Calculated properties

Task: estimate the r2SCAN+rVV10 result for a (011) slab of Cs2Au2Cd [#71].
Answer: work function 1.69 eV

Task: estimate the DD-RSH-CAM with spin-orbit coupling result for CsGeTe2 [P21/c].
Answer: calculated band gap 1.59 eV

Q: What does r2SCAN give for Sc3BiN [#221]?
A: The formation energy from the elements is -1.11 eV/atom.

Measurements on GaAs (F-43m) find a volume of 22.59 Å³/atom (diffraction).
Task: estimate the r2SCAN+rVV10 result for GaAs [#136].
Answer: cell volume per atom 23.7 Å³/atom

Q: What does r2SCANh give for AgCuIn2S4 [I-4]?
A: The magnetic moment per atom is 0.00 Bohr magnetons per atom.

Q: What does r2SCAN+U give for the (010) surface of NiGeO3 [Pbca]?
A: The specific surface energy is 1.09 J m-2.

Q: What does G0W0@r2SCAN give for InGaAsP [#25] (start: r²SCAN, carriers: holes)?
A: The hole mass m_h at the G_0W_0 level (min. over directions) is 0.12 m_e, the G0W0 hole effective mass along the heaviest direction is 1.60 m_e, the assured DOS mass m_d* for holes from G₀W₀ is 0.37 m_e, the G0W0 Fermi surface complexity factor for holes is 1.5 and the assured G₀W₀ valence-band complexity factor is 1.5.

Task: estimate the r2SCAN, with independent particles result for Fe2Ir [#63].
Answer: imaginary refractive index k of the film at 193 nm 1.88, film RI at 193 nm 1.16 and thickness for OD 3 at 193 nm 59 nm

Q: What does r2SCAN+U give for Ni11O18 [#12]?
A: The ρ is 5.22 g/cm³ and the energy relative to the most stable decomposition products is 100 meV per atom.

Q: What does PBEsol give for Be12BC5 [P-3m1]?
A: The magnetic moment per atom is 0.00 Bohr magnetons per atom.

Task: estimate the r2SCAN result for BeSiN2 [#115] (temperature: 300).
Answer: r2SCAN BTE lattice thermal conductivity along c at 300 K 173.23 W/m·K

In experiments on La2O3 (C-form, Ia-3), the optical gap is 5.6 eV (film, onset of strong absorption, UV absorption edge).
Task: estimate the HSE06 result for cubic La2O3 [Ia-3].
Answer: calculated band gap 4.95 eV

Q: What does Boltzmann equation in PET-MAD, on a structure that the potential relaxed and DFT didn't give for MgTiTeO6 [P42nm] (temperature: 300)?
A: The direction-averaged lattice thermal conductivity at 300 K from the phonon BTE with a machine-learning interatomic potential is 13.44 W/m·K, the lattice thermal conductivity (LTC) along the highest-LTC direction, MLFF-based BTE, 300 K is 13.57 W/m·K, the smallest eigenvalue of κ_lat (ML potential, phonon BTE, T = 300 K) is 13.37 W/m·K, the max/min LTC anisotropy at 300 K (MLIP-BTE) is 1.02, the direction-averaged LTC in the isotopically pure limit at 300 K (MLP-based phonon BTE) is 13.63 W/m·K and the average phonon linewidth-to-frequency ratio at 300 K from the Boltzmann transport equation with a machine-learned interatomic potential is 1.36 %.

Task: estimate the r2SCAN result for Ti4NbCN4 [#160].
Answer: cell volume per atom 9.9 Å³/atom

Task: estimate the r2SCAN result for Ti4BCS2 [#164].
Answer: ρ 4.49 g/cm³, energy relative to the most stable decomposition products 32 meV per atom, cohesive energy per atom 6.11 eV/atom and DOS at the Fermi level 0.45 per eV per atom

Q: What does r2SCAN give for ordered Hf0.5Ti0.5N [#166]?
A: The formation energy from the elements is -1.91 eV/atom.

Task: estimate the r2SCAN result for LiAgCdSnSe4 [#82].
Answer: magnetic moment per atom 0.00 Bohr magnetons per atom

Q: What does HSE06 give for BeAsP [Pna21]?
A: The formation energy from the elements is -0.28 eV/atom.

Q: What does r2SCAN give for a (110) slab of AgNbO3 [#12]?
A: The E_vac − E_VBM is 7.06 eV.

Task: estimate the r2SCAN+rVV10 result for downeyite (SeO2).
Answer: G-modulus 15 GPa and modulus of elasticity 38 GPa

Q: What does r2SCAN give for a (100) slab of Y2(CN2)3 [#12]?
A: The E_vac − E_VBM is 5.60 eV.

Q: What does HSE06 give for NaCa3Mg8P7S [#156]?
A: The cell volume per atom is 21.7 Å³/atom.

Q: What does r2SCAN+rVV10 give for NaAg3Ti2Se6 [#8]?
A: The formation energy from the elements is -0.80 eV/atom.

Task: estimate the r2SCAN, for the best-conducting or the mean polarisation result for filled skutterudite LaFe4P12 (wavelength: 633, thickness: 10) (remark: above a zero of ε1 at 0.53 eV that is too damped to count).
Answer: energy of the lowest-lying plasmon mode for the most conducting or the mean polarization 22.99 eV

Q: What does r2SCAN give for La2HgO4 [P-3m1]?
A: The bulk modulus B is 100 GPa.

Task: estimate the HSE06 result for Gd2Si3O9 [#193].
Answer: calculated minimum direct band gap 6.47 eV

Q: What does HSE06 give for Ni2(SeO3)F2 [#62] (temperature: 300) (remark: without scattering by spins)?
A: The lattice thermal conductivity (LTC) along the highest-LTC direction, HSE06-BTE, 300 K is 7.71 W/m·K, the isotropic average of κ_l at 300 K in the absence of isotopic disorder (HSE06 Boltzmann transport calculation) is 6.31 W/m·K, the lattice thermal conductivity along the a axis at 300 K from the Boltzmann transport equation with HSE06 is 5.70 W/m·K, the κ_L along b at 300 K (BTE, HSE06) is 7.71 W/m·K and the c-axis lattice thermal conductivity at 300 K from the Boltzmann transport equation with HSE06 is 5.25 W/m·K.

Q: What does r2SCAN+rVV10 give for the (01-18) surface of BiTiSe2 [R-3m]?
A: The specific surface energy is 0.49 J m-2.

Task: estimate the r2SCAN+rVV10 result for Cu11CoIn4S16 [#81].
Answer: ρ 4.74 g/cm³, energy relative to the most stable decomposition products 17 meV per atom, cohesive energy per atom 3.92 eV/atom and DOS at the Fermi level 0.61 per eV per atom

Q: What does r2SCAN give for W3O7N [#38]?
A: The formation energy from the elements is -2.01 eV/atom.

Q: What does r2SCAN give for a (103) slab of NbW2 [#139]?
A: The work function is 4.66 eV.

Task: estimate the r2SCAN result for AlSb [#136] (carriers: holes, per-atom: 0.1).
Answer: r2SCAN-calculated critical temperature for superconductivity at a hole doping level of 0.1 per atom 0.7 K, r2SCAN-based critical temperature for superconductivity in anisotropic theory under p-type doping of 0.1 holes per atom 0.7 K, λ (r2SCAN, 0.1 holes/atom) 0.45 and logarithmic average frequency of the Eliashberg function α²F(ω) from r2SCAN with 0.1 doped holes per atom 11.4 meV